| Formula | Symmetry | Case | expt. | Functional | Remark | c-axis phonon thermal conductivity κ_ph at T = 300 K [W/(m·K)] |
|---|---|---|---|---|---|---|
| BeCdZn2Te4 | P-4m2 | - | - | DFT (PBEsol) | doubtful | 4.858 |
| 3R-tungsten disulfide | - | +2.4% axial strain in the [1-100] direction | unstrained WS2 (P63/mmc): thermal conductivity = 2.9 W/(m K) (along c, 295 K, frequency-domain thermoreflectance) | rev-vdW-DF2 | doubtful: two programs disagree under rev-vdW-DF2 | 2.967 |
| CdInPSe | No. 160 | - | - | r2SCAN meta-GGA | doubtful: two programs disagree under PBEsol | 10.63 |
| LiGeP | No. 160 | - | - | r2SCAN meta-GGA | - | 1.478 |
| GaAl2N3 | I4/mmm | at 5 GPa | - | DFT (PBEsol) | doubtful | 24.33 |
| ordered In0.25Ga0.75P0.5As0.5 | No. 156 | - | - | r2SCAN meta-GGA | doubtful | 13.18 |
| Sc4In2AlN7 | No. 160 | - | - | r2SCAN meta-GGA | doubtful | 6.656 |
| ordered Hg0.125Zn0.875S0.75Te0.25 | No. 156 | +2% biaxial strain parallel to (0001) | - | DFT (PBEsol) | doubtful | 2.120 |
| MgZn2Se3 | No. 186 | - | MgZn2Se3 (alloy, P63mc): thermal conductivity = 2.287 W/(m K) (295 K, photopyroelectric calorimetry) | DFT (PBEsol) | doubtful | 7.962 |
| 2H-MoTe2 | P63/mmc | - | thermal conductivity = 2.5 W/(m K) (single crystal, along c, 300 K, TDTR) | r2SCAN+rVV10 | doubtful | 2.497 |
| SnSiS4 | I-4 | - | - | r2SCAN meta-GGA | doubtful | 6.823 |
| chalcopyrite CuInSe2 | I-42d | - | thermal conductivity = 0.086 W/(cm K), or 8.6 W/(m K) (273 K) | r2SCAN meta-GGA | doubtful | 7.337 |
| Y2O2Te | I4/mmm | -0.8% biaxial strain in the (110) plane | - | DFT (PBEsol) | doubtful | 2.708 |
| ScGaAlN3 | No. 164 | - | - | DFT (PBEsol) | doubtful | 5.409 |
| ordered HgS0.75Te0.25 | No. 115 | - | - | DFT (PBEsol) | doubtful | 0.480 |
| MgSnN2 | R3m | - | - | DFT (PBEsol) | doubtful | 34.01 |